First-principles data

r2SCAN meta-GGA predicts that a GeMoSi(110) slab (C2/m, No. 12) (9.0 Å film) has an electronic density of states near the Fermi level (within about 0.2 eV) of 0.486 states/eV per atom. GGA-PBE gives a sheet of InGaSeTe a unit cell dimension a of 4.101 Å and a vertical distance between the top and bottom atoms of 5.195 Å. GGA-PBEsol predicts that an O6Sr2TiZr(100) slab (I4/m, No. 87) (8.4 Å film) has a mean nearest-neighbour (NN) spacing of 2.040 Å, a separation of the film's two opposite outermost atomic planes of 7.623 Å and a shortest interatomic contact of 1.760 Å. PET-OMat-S+D3(BJ) (machine-learned potential) predicts that W2MoS6 (Cm) has a formation energy of -0.97 eV per atom. GGA-PBE gives an AlAs5Ga2In2(100) slab (Imm2, No. 44) (4.1 Å film) an E_vac − E_CBM of 3.61 eV. GGA-PBE gives C2MgN4Pb (C2/m, No. 12) a unit cell dimension a of 10.01 Å, a b-axis lattice constant of 3.559 Å and a c lattice constant of 6.513 Å. r2SCAN meta-GGA gives a CdMgSe2(110) slab (Pmn21, No. 31) (7.6 Å film) a calculated smallest direct gap of 1.484 eV. rev-vdW-DF2 gives an ultrathin sheet of β-H2NiO2 (2 layers) a vertical distance between the top and bottom atoms of 8.447 Å and an average layer-to-layer distance of 4.495 Å. r2SCAN+rVV10 predicts that a substitutional In impurity at the Ge site (In_Ge) (site 6 of 11) in Ge11Si3 (P1, No. 1) (1 in 22) (remark: doubtful) has a substitution energy of 0.65 eV. PET-OMAD-S (machine-learned potential) gives the (010) surface of Ta5NbC3N3 (Amm2) (9.1 Å film) a surface formation energy of 3.41 J/m^2. GGA-PBE gives a neutral vacancy on the N sublattice (V_N) (site 1 of 4) in CHf2N2Ti (P3m1, No. 156) (36-atom cell) an electronic density of states near the Fermi level (within about 0.4 eV) of 0.303 states/eV per atom. r2SCAN meta-GGA gives Ag9Ga2Sn (P-3m1, No. 164) a cell volume per atom of 17.6 Å³/atom. GGA-PBEsol predicts that GeSi3TaW (Amm2, No. 38) has a calculated electronic band gap of 0.00 eV. BLYP gives a Ge2MoSi2W(100) slab (C2/m, No. 12) (8.1 Å film) an electronic density of states near the Fermi level (within about 0.2 eV) of 0.617 states/eV per atom. Experimentally, MgSiO3 (α1) has a formation enthalpy of -1548.9 kJ/mol (298 K). GGA-PBE predicts that MgSiO3 (C2/m) (remark: doubtful: it includes the strain energy of another functional's geometry) has a formation energy of -2.58 eV per atom. GGA-PBEsol gives a Mg3SSeTe(100) slab (Imm2, No. 44) (4.3 Å film) (remark: doubtful: the cells may differ in a second way, such as a distortion that only some of them made, so their differences needn't come from the stated change) a calculated electronic band gap of 2.46 eV. GGA-PBE predicts that a neutral vacancy on the In sublattice (V_In) (site 1 of 3) in As2GaIn (P3m1, No. 156) (48-atom cell, from the pure elements) (remark: doubtful: it includes the strain energy of another functional's geometry) has a formation enthalpy of 2.28 eV. GGA-PBEsol gives the (110) surface of TaNbSe8 (P422) (16.7 Å film) a calculated electronic band gap of 0.00 eV. PBE+D3(BJ) predicts that an ultrathin sheet of Bi2Sb4Se6Te3 (C2/m, No. 12) (2 layers) has a calculated electronic band gap of 0.49 eV. GGA-PBEsol predicts that a substitutional Nb atom (Nb_Fe) in bcc iron (1 in 32) has a unit cell dimension a of 2.805 Å, an average bond length at the dopant site (8 nearest neighbors) of 2.484 Å and a per-atom volume change ΔV/V_0 of 2.080 %. PBE+D3(BJ) gives a substitutional I impurity at the S site (I_S) (site 1 of 3) in HfS3SeZr (P3m1, No. 156) (1 in 12) a calculated largest spacing between adjacent energy levels near the Fermi level of 0.308 eV and a calculated HOMO-LUMO gap of 0.000 eV. GGA-PBE gives a FeRu(110) slab (P4/mmm, No. 123) (5.4 Å film) (remark: doubtful: it includes the strain energy of another functional's geometry) a surface formation energy of 3.21 J/m^2. DFT-LDA predicts that Fe9MnN3Ti2 (P-3m1, No. 164) has a magnetization M of 0.43 Bohr magnetons per atom. vdW-DF-cx predicts that the (11-20) surface of AlBNSb (P3m1) (3.4 Å film) has a calculated electronic band gap of 1.69 eV. GGA-PBEsol predicts that a PbSc2Zn(110) slab (P4/mmm, No. 123) (9.8 Å film) has a work function of 3.98 eV. r2SCAN meta-GGA gives a substitutional Zn impurity at the In site (Zn_In) (site 2 of 2) in AlInN2 (P3m1, No. 156) (1 in 8) a unit cell dimension a of 3.284 Å, a c lattice constant of 10.85 Å, an average bond length at the dopant site (4 nearest neighbors) of 2.021 Å and a per-atom volume change ΔV/V_0 of -2.179 %. GGA-PBE predicts that a film, in (001) orientation, of Cd (cadmium metal) (about 11 Å thick, with Zn for the outermost Cd) has a mean nearest-neighbour (NN) spacing of 2.955 Å, a vertical distance between the top and bottom atoms of 8.065 Å and a distance from a substituent to the closest unsubstituted atom of the slab of 2.906 Å. r2SCAN meta-GGA predicts that an Al2NbNi(100) slab (I-4m2, No. 119) (3.8 Å film) (remark: doubtful) has an electronic density of states near the Fermi level (within about 0.2 eV) of 0.485 states/eV per atom. PBE+D3(BJ) predicts that an ultrathin sheet of Ga6SeTe5 (remark: doubtful: it includes the strain energy of another functional's geometry) has a formation energy of -0.28 eV per atom. When BaCu2Se2 (Pnma) is measured, the band gap is 1.63 eV (diffuse reflectance). HSEsol gives BaCu2Se2 (I4/mmm, No. 139) a calculated largest spacing between adjacent energy levels near the Fermi level of 1.197 eV and a calculated HOMO-LUMO gap of 1.197 eV. r2SCAN meta-GGA predicts that a neutral As antisite on the Al site (As_Al) (site 1 of 4) in Al4AsP3 (Cm, No. 8) (48-atom cell, from the pure elements) has a formation enthalpy of 2.98 eV. GGA-PBEsol predicts that the (11-20) surface of FeCo2 (P-3m1) (6.2 Å film) has a spin polarization near the Fermi level of -69.53 % and a largest local magnetic moment (spin contribution) of 2.905 Bohr magnetons.